CuAlSeS [Pm, #6] by r2SCAN meta-GGA => mean electronic relative permittivity 4.479, long-wavelength refractive index (mean over directions) 2.116
NaLi2O3 [R32] by DFT (PBEsol) => mean electronic relative permittivity 2.821, long-wavelength refractive index (mean over directions) 1.680, birefringence (extraordinary less ordinary index) 0.259
cadmium gallate (CdGa2O4) [P-42m, #111] by DFT (PBEsol) => lowest optical phonon at the zone centre (negative if imaginary) 85.39 cm⁻¹, mean electronic relative permittivity 4.021, long-wavelength refractive index (mean over directions) 2.005
Zr3CuPtNiAl3 [P-6, #174] by r2SCAN+rVV10 (remark: doubtful: it includes the strain energy of another functional's geometry) => energy of formation -0.8 eV/atom
Mg2HgZnS4 [P3m1, #156] by DFT (PBEsol) (remark: doubtful) => mean electronic relative permittivity 5.723, long-wavelength refractive index (mean over directions) 2.392
MgSn3 [I4/mmm] by AM05 (remark: doubtful) => density of states within about 0.2 eV of the Fermi level 0.514 states/eV per atom, mean Fermi velocity 10.30 10⁵ m/s
RbInO2 [R3m, #160] by MACE-MPA-0 (machine-learned potential) => bulk modulus 82 GPa
Mg3Sb2 [P-3m1] by DFT-LDA => volume 25 Å³/atom; vs measured: volume = 26.18 Å³/atom (diffraction)
TiNbN2 [I41/amd, #141] by MS1 => calculated band gap 0.0 eV
Ba2AuO2Br [R-3m, #166] by MACE-MPA-0 (machine-learned potential) => volume 28 Å³/atom
SiGe [Amm2] by DFT (PBEsol) => calculated smallest direct gap 0.496 eV
HfZrSnSe6 [R3, #146] by r2SCAN+D3(BJ) => energy of formation -1.1 eV/atom
ZnHg3Te4 [R3m, #160] by r2SCAN meta-GGA => lowest optical phonon at the zone centre (negative if imaginary) 17.64 cm⁻¹
YAlO3 [Pnma] by HSE06 hybrid DFT => calculated smallest direct gap 7.364 eV
Ti2ZnAl [I4/mmm] by mBEEF => energy of formation -0.3 eV/atom
Sr2Ca2Mg2AsP3 [Cm, #8], [001], [010] shear strain component = +2.25% by HSE06 hybrid DFT => calculated smallest direct gap 2.044 eV, energy relative to the unstrained cell 1.568 meV/atom, shear stress 0.884 GPa
Hf3GeSn2 [P3m1, #156], same cell size and shape as Pb3GeSn2 by r2SCAN meta-GGA (remark: doubtful: a control may not isolate what it is meant to, or may not be quite as described) => density of states within about 0.2 eV of the Fermi level 0.831 states/eV per atom
Tl2GeS [I-42d, #122] by PBEsol+D3(BJ) => volume 29 Å³/atom
Ni2Cu2Al [I4/mmm, #139], (001) biaxial strain, ε = -1% by EAM (force field) => volume 13 Å³/atom
Ni3Cu2Pt [C2/m, #12] by RPA@PBEsol (remark: doubtful: it includes the strain energy of another functional's geometry) => energy of mixing from NiPt and NiCu in the R-3m structure -23.11 meV/atom
ScCl2Br [C2/m, #12] by MS0 (remark: doubtful: it includes the strain energy of another functional's geometry) => energy of formation -2.2 eV/atom
TlVF6 [R-3m] by rVV10 => volume 15 Å³/atom
NiAg2In4 [R-3m] by r2SCAN+rVV10 => density of states within about 0.2 eV of the Fermi level 0.409 states/eV per atom
CdMgZnS3 [Cc, #9] by DFT (PBEsol) => volume 22 Å³/atom
V2MoS5Te [P3m1, #156] by r2SCAN+D3(BJ) => net moment 0.2 μB/atom
Al5NP4 [R3m, #160] by PET-OMAD-S+D3(BJ) (machine-learned potential) => bulk modulus 98 GPa
BaB2SnO6 [R-3] by mTASK => calculated band gap 5.9 eV
KNaTl2I4 [P2/m, #10], -3% axial strain in the [100] direction by r2SCAN meta-GGA => lattice constant a 8.207 Å, lattice constant b 4.918 Å, lattice constant c 8.683 Å, density 4.914 g/cm³, mean distance to the nearest neighbour 3.391 Å, shortest distance from Na to its first shell of neighbours 3.311 Å
33R-silicon carbide [R3m, #160], under biaxial strain of +3% in the (0001) plane, other dimensions fixed by r2SCAN meta-GGA => calculated smallest direct gap 3.449 eV; vs measured: unstrained SiC (3C, F-43m): smallest direct gap = 6.0 eV (298 K)
Na2Hg2TeSe [C2/m] by HSE06 hybrid DFT => calculated band gap 1.7 eV
CsLiCu2Br4 [I222], -1% uniaxial strain along [100] by HSE06 hybrid DFT => calculated band gap 3.7 eV
AuNiSb [F-43m, #216] by MS1 => density of states within about 0.2 eV of the Fermi level 0.506 states/eV per atom, mean Fermi velocity 7.915 10⁵ m/s